Computed values

- Pt5Al3 (Cmmm): EAM (force field) (remark: doubtful: it relaxed to a cell whose proportions differ from the given one's by over 8%) volume 15.1 Å³ per atom
- BiCu$_{2}$Ba$_{2}$SbF$_{2}$ (P4mm): DFT (r2SCAN) volume 23.3 Å³ per atom
- CdPb$_{3}$S$_{4}$ (I4/mmm): MACE-MPA-0 (machine-learned potential) volume 25.7 Å³ per atom
- CH$_{7}$N$_{7}$O$_{4}$ (Pc), -3% biaxial strain in the (001) plane: rVV10 volume 8.9 Å³ per atom [measured: unstrained CH7N7O4 (Pc): volume 9.59 Å³/atom (293 K, diffraction)]
- PtRbCsH$_{4}$ (I$\bar{4}$m2), +1% uniaxial strain along [100]: DFT (r2SCAN) volume 22.8 Å³ per atom
- Ag2Cu7 (Immm): MACE-MPA-0 (machine-learned potential) volume 13.5 Å³ per atom
- La$_{2}$BaO$_{4}$ (Cmcm), +0.75% uniaxial strain along [100]: DFT-PBEsol volume 17.9 Å³ per atom
- Ti2Ta3Hf3 (Immm): SG4 volume 18.8 Å³ per atom
- Pb$_{2}$Zr (Fddd): SevenNet-l3i5 (machine-learned potential) volume 27.7 Å³ per atom
- WCdN$_{2}$ (P6$_{3}$/mmc): hybrid DFT (HSE06) volume 11.1 Å³ per atom
- Hf3TiN2 (Amm2), +1% biaxial strain in the (001) plane: PET-OMAD-S (machine-learned potential) volume 14.5 Å³ per atom
- Al$_{2}$MoTi$_{3}$ (P$\bar{3}$m1): DFT (r2SCAN) volume 16.0 Å³ per atom
- Mo$_{4}$NbAl$_{3}$ (P4/mmm), -1.5% biaxial strain in the (100) plane: DFT-PBEsol volume 15.1 Å³ per atom
- Ga$_{2}$NP (R3m), at 8 GPa: DFT-PBEsol volume 14.6 Å³ per atom
- ZnTe (P63mc), +2% biaxial strain in the (0001) plane: DFT-PBEsol volume 28.5 Å³ per atom [measured: unstrained ZnTe (F-43m): volume 28.22 Å³/atom (diffraction)]
- Al$_{5}$CuCo$_{4}$ (P4/mmm): PET-OMat-S (machine-learned potential) volume 11.9 Å³ per atom
- AuSbAs (P213): DFT-PBEsol volume 22.2 Å³ per atom
- MnRh2In (P4/mmm): SevenNet-0 (machine-learned potential) volume 15.6 Å³ per atom
- NbS (P-6m2), +1% biaxial strain in the (10-10) plane: hybrid DFT (HSE06) volume 15.4 Å³ per atom [measured: unstrained NbS (P-6m2): volume 15.55 Å³/atom (diffraction)]
- Ge$_{4}$SeTe$_{3}$ (Cm), -1.2% biaxial strain in the (001) plane: PET-OMAD-S (machine-learned potential) volume 24.8 Å³ per atom
- Ga3Al2N4P (R3m), +1.2% uniaxial strain along [0001]: DFT-PBEsol volume 12.5 Å³ per atom
- C6H12N2S4 (P-1), at 1 GPa: DFT (LDA) volume 9.1 Å³ per atom
- Y4AsC2Se (P2/m): DFT-PBEsol volume 19.5 Å³ per atom
- NaCl-type zinc selenide, at 4 GPa: rSCAN volume 18.0 Å³ per atom [measured: ZnSe (F-43m) at ambient pressure: volume 22.76 Å³/atom (diffraction)]